First-principles data

Task: estimate the GGA-PBEsol result for the (100) surface of RbNaLi2O2 in Pmn21 (6.9 Å film).
Answer: electron affinity 1.5 eV

Task: estimate the r²SCAN result for a sheet of Ge2NBr in Pmn21 (1 layer).
Answer: electron affinity 4.4 eV

Q: What does HSE give for a nanosheet of Ga2In3AlSe6 (remark: doubtful)?
A: The electron affinity is 3.8 eV.

Task: estimate the HSE06@PBE result for the (110) surface of CsRbPt3S4 in Fmm2 (5.5 Å film) (remark: doubtful: the step to a band edge, which was taken from another method's bands, may not hold here).
Answer: electron affinity 3.0 eV

Task: estimate the rVV10 result for a sheet of α-GeSe in Pnma (2 layers).
Answer: electron affinity 3.7 eV
In experiments on GeSe (Pnma), the electron affinity is 4.27 eV (ionisation energy less the band gap).

Q: What does HSE give for the (101) surface of Li2PdH4 in I4/mmm (14.7 Å film)?
A: The electron affinity is 3.5 eV.

Task: estimate the HSE06@PBE result for β-Ge3N4(0001) surface (slab thickness = 4.7 Å).
Answer: electron affinity 5.6 eV

Task: estimate the GGA-PBEsol result for SiC(100) surface in No. 12 (slab thickness = 19.9 Å).
Answer: electron affinity 3.8 eV
In experiments on SiC (α (hexagonal), P63mc), the electron affinity is 3.3 eV.

Q: What does PBE+D3(BJ) give for a nanosheet of W4S3O5 in No. 8 (thickness 1 layer) (remark: doubtful)?
A: The electron affinity is 3.8 eV.

Q: What does HSEsol give for Ba2OS(11-20) surface in No. 166 (slab thickness = 4.1 Å)?
A: The electron affinity is 1.3 eV.

Task: estimate the GGA-PBE result for NbLaBa2O6(010) surface in No. 12 (slab thickness = 12.3 Å).
Answer: electron affinity 2.5 eV

Task: estimate the HSE06@PBE result for 4H-ZnSe(10-10) surface (slab thickness = 3.5 Å).
Answer: electron affinity 3.3 eV
Experiment gives ZnSe (F-43m) an electron affinity of 4.09 eV (approximate value).